compound & symmetry & functional & remark & average volume per atom [Å3/atom] & experimental value \\
\hline
intermetallic Np$_{2}$Ni$_{2}$In & No. 127 & DFT (PBEsol) & not the ground state & 18.4 & - \\
SrAlSiH & No. 156 & DFT (r2SCAN) & - & 19.1 & - \\
Rb2TeCl2Br4 & I4/m & DFT (r2SCAN) & - & 34.0 & - \\
hafnium zirconium nitride Hf$_{2}$ZrN$_{4}$ & No. 63 & DFT (r2SCAN) & - & 11.9 & - \\
FeGa4In & I4/mcm & DFT (r2SCAN) & - & 17.7 & - \\
Na5LiO6 & R32 & MACE-MPA-0+D3(BJ) (machine-learned potential) & - & 12.6 & - \\
Cu$_{2}$HgGeSTe$_{3}$ & No. 8 & PET-MAD-S 1.6 (machine-learned potential) & - & 26.3 & - \\
ordered CuAl$_{0.5}$Ga$_{0.5}$Te$_{2}$ & No. 5 & SevenNet-0 (machine-learned potential) & - & 28.0 & - \\
CuAlSeTe & Cc & DFT (PBEsol) & - & 23.9 & - \\
zirconium titanium tantalum germanide ZrTi$_{2}$TaGe$_{2}$ & No. 99 & hybrid DFT (HSE06) & - & 17.0 & - \\
intermetallic TaSn & No. 198 & DFT (PBEsol) & - & 19.5 & - \\
ordered KTa$_{0.5}$Nb$_{0.5}$O$_{3}$ & No. 225 & hybrid DFT (HSE06) & - & 12.6 & - \\
CaF2 & Fm-3m & PET-OMAD-S (machine-learned potential) & - & 13.3 & volume 13.58 Å³/atom (diffraction) \\
ordered In$_{0.375}$Ga$_{0.125}$Al$_{0.5}$Sb$_{0.375}$As$_{0.625}$ & No. 6 & MACE-MPA-0 (machine-learned potential) & - & 27.9 & - \\
YCuSnS3 & Ama2 & DFT (PBEsol) & - & 20.7 & - \\
ordered Zn$_{0.75}$Hg$_{0.25}$S$_{0.75}$Te$_{0.125}$Se$_{0.125}$ & No. 44 & Stillinger-Weber (force field) & - & 22.6 & - \\
Sr2MgBi2 & Cmc21 & DFT (r2SCAN) & - & 36.0 & - \\
YPd3Au4 & I4/mmm & DFT (r2SCAN) & - & 17.5 & - \\
intermetallic MnAu$_{2}$Ag$_{6}$ & No. 2 & DFT (PBEsol) & - & 16.5 & - \\
intermetallic ZrPt$_{5}$ & No. 10 & EAM (force field) & - & 16.5 & - \\
ordered K$_{0.5}$Rb$_{1.5}$Al$_{2}$As$_{2}$O & No. 1 & SevenNet-0+D3(BJ) (machine-learned potential) & - & 23.8 & - \\
lithium lutetium selenide LiLuSe$_{2}$ & No. 166 & PET-MAD-S 1.6 (machine-learned potential) & - & 22.0 & - \\
calcium lead telluride CaPbTe$_{2}$ & No. 123 & DFT (PBEsol) & - & 32.6 & - \\
gallium tantalate & No. 30 & hybrid DFT (HSE06) & - & 10.6 & - \\